{"formula": "phosphorus", "case": "free-standing 2D crystal, isotropic in-plane strain of +1.6%", "xc": "vdW-DF-C09", "lowest optical phonon frequency at Γ (imaginary shown as negative) [cm⁻¹]": 124.9}
{"formula": "In2GaAlSe6", "sg": "R3", "case": "-1% uniaxial strain along [11-20]", "xc": "DFT-PBE", "average transverse strain [%]": 0.351}
{"formula": "Zn2SSe", "sg": "P3m1", "case": "at 3 GPa", "xc": "DFT-PBE", "lowest optical phonon frequency at Γ (imaginary shown as negative) [cm⁻¹]": 40.43, "mean high-frequency relative permittivity": 6.495}
{"formula": "As1 Bi3 Nb2 Ta2", "sg": "#5", "case": "biaxial ε_∥ = -1%, (001) plane", "xc": "DFT (LDA)", "distance from bismuth to the furthest atom in its first coordination sphere [angstrom]": 2.879, "strain along the (001) plane normal [%]": 0.432}
{"formula": "Al2 La1 O6 Ti1", "sg": "#121", "xc": "SCAN", "remark": "doubtful: it includes the strain energy of another functional's geometry", "heat of formation [eV per atom]": -3.34}
{"formula": "Ca2TiSiO6", "sg": "Fm-3m", "xc": "r2SCANh", "calculated E_g [eV]": 3.64}
{"formula": "nickel(II) oxide", "sg": "#131", "case": "-1% strain applied along the [100] axis", "xc": "rigid-ion Morse (force field)", "atomic volume [A^3/atom]": 11.7, "lab value": "unstrained NiO (Fm-3m): volume = 9.08 Å³/atom (diffraction)"}
{"formula": "ordered VGe0.25Sn0.75", "sg": "#8", "xc": "DFT-PBEsol", "calculated E_g [eV]": 0.00}
{"formula": "Ba1 Cs2 I6 Sn1", "sg": "#83", "xc": "DFT-PBEsol", "directionally averaged hole effective mass (harmonic mean) [m0]": 0.394}
{"formula": "Sc3GaN4", "sg": "R-3m", "xc": "DFT-PBEsol", "directionally averaged hole effective mass (harmonic mean) [m0]": 0.670}
{"formula": "ordered Sc0.5Ga0.5N", "sg": "#166", "xc": "DFT-PBEsol", "remark": "without LO-TO splitting", "highest phonon wavenumber at q = 0 (without LO–TO splitting) [cm⁻¹]": 637}
{"formula": "NiCuZn2", "sg": "Pmmm", "xc": "vdW-DF-cx", "transverse wave speed c_T in a polycrystalline solid [km/s]": 2.117, "Debye temperature (elastic) [K]": 311.0}
{"formula": "C1 Ge1 Si2", "sg": "#31", "case": "biaxial ε_∥ = -2.25%, (001) plane", "xc": "PET-OMAD-S (machine-learned potential)", "atomic volume [A^3/atom]": 14.3}
{"formula": "IrAl5", "sg": "R-3c", "case": "-1.6% biaxial strain in the (0001) plane", "xc": "DFT-PBE", "average DOS within approximately ±0.4 eV of the Fermi level [states/eV per atom]": 0.382}
{"formula": "CrFeAlSb", "sg": "P21", "case": "-2% uniaxial strain along [001]", "xc": "DFT-PBE", "distance from chromium to the furthest atom in its first coordination sphere [angstrom]": 3.129, "average transverse strain [%]": 0.600}
{"formula": "ordered Zr0.5Ti0.5VSi2", "sg": "#47", "xc": "DFT (r2SCAN)", "remark": "doubtful: it includes the strain energy of another functional's geometry", "heat of formation [eV per atom]": -0.37}